Computed values

Formula	Symmetry	Case	Method	Remark	Volume [Å³/atom]	expt.
CaF2-type cobalt disilicide	-	at a pressure of 4.5 GPa	LAK	-	12	CoSi2 (Fm-3m) at ambient pressure: volume 12.87 Å³/atom (diffraction)
karrooite (magnesium dititanate)	-	(001) in-plane biaxial strain of +3%	GFN1-xTB (tight binding)	-	10	unstrained MgTi2O5 (Cmcm): volume 11.37 Å³/atom (diffraction)
orthorhombic AlB7N8	Pmm2	-	GFN1-xTB (tight binding)	doubtful: it relaxed to a cell whose proportions differ from the given one's by over 8%	11	-
cubic MoNiCa2O6	Fm-3m	-	PET-OMat-S (machine-learned potential)	-	12	-
rock salt strontium oxide	Fm-3m	-	PET-OMAD-S (machine-learned potential)	-	17	volume 17.19 Å³/atom (298 K, diffraction)
high-temperature clinoenstatite (magnesium metasilicate)	-	-	PBE	-	11	MgSiO3 (Pbca): volume 10.39 Å³/atom (diffraction)
rhombohedral strontium subnitride (Sr2N)	R-3m	-	PET-OMAD-S (machine-learned potential)	-	30	-
WC-type niobium nitride	-	(10-10) in-plane biaxial strain of -2.4%	PBEsol	-	10	unstrained NbN (P-6m2): volume 10.44 Å³/atom (diffraction)
monoclinic SnGeSi2O8	Pm	(010) in-plane biaxial strain of +2%	SevenNet-0 (machine-learned potential)	-	10	-
tetragonal CdGeS2	I4/mcm	(001) in-plane biaxial strain of +1.2%	optB88-vdW	-	27	-
Mg2CdZnO4	R3m	at 1.5 GPa	PBE	-	11	-
CsCl-type ZnAu	-	-	LDA	-	15	volume 15.58 Å³/atom (diffraction)
cubic AlAuCu2	Fm-3m	-	PBEsol	-	14	-
zinc-blende GaSb	F-43m	+1% biaxial strain in the (001) plane	PBEsol	-	29	-
WMoO6	Fm-3m	+1% uniaxial strain along [111]	PBE	-	14	-
Zn5Al3	F222	-	PET-OMat-S (machine-learned potential)	-	16	-
tetragonal Ga8PdLu2	P4/mmm	-	PW91	-	19	-
ZnV2O4	I41/amd	-1.2% uniaxial strain along [110]	PET-OMat-S (machine-learned potential)	doubtful	11	unstrained ZnV2O4 (Fd-3m): volume 10.62 Å³/atom (diffraction)
hexagonal VAl	P-6m2	-	MACE-MPA-0 (machine-learned potential)	-	15	-
FeIrCdPb	P4mm	-	PBEsol	-	17	-
cubic BiCuAg2	Fm-3m	at a pressure of 8 GPa	PET-MAD-S 1.6 (machine-learned potential)	-	18	-
monoclinic V2WNbO8	P2/m	-	PBE	-	11	-
SrPd	Cmcm	-	PET-MAD-S 1.6 (machine-learned potential)	-	27	-
beta-quartz silica	-	under uniaxial strain of -0.75% in the [1-100] direction	non-SCC DFTB (tight binding)	-	13	unstrained SiO2 (P6222): volume 13.23 Å³/atom (diffraction)
W3MoSe8	Pmm2	-1.5% uniaxial strain along [010]	PBE+D3(BJ)	-	20	-
CaCu5-type lanthanum pentanickel	P6/mmm	(0001) in-plane biaxial strain of -0.5%	LDA	-	13	unstrained LaNi5 (P6/mmm): volume 14.46 Å³/atom (diffraction)
tetragonal Al5Ni2IrRu2	P4mm	-	MACE-MPA-0 (machine-learned potential)	-	13	-
cubic CaTiO3	Pm-3m	-	PBEsol	-	11	CaTiO3 (Pnma): volume 11.18 Å³/atom (diffraction)
rhombohedral germanium carbide (GeC)	R-3m	-	LDA	-	15	-
orthorhombic Ag2CsCl3	Cmcm	-	PBEsol	-	30	-
AuLiGa2	Fm-3m	-	MACE-MPA-0 (machine-learned potential)	-	17	-
rhombohedral ZrSi3C2Ge2	R3m	at a pressure of 4 GPa	PET-OMat-S (machine-learned potential)	-	15	-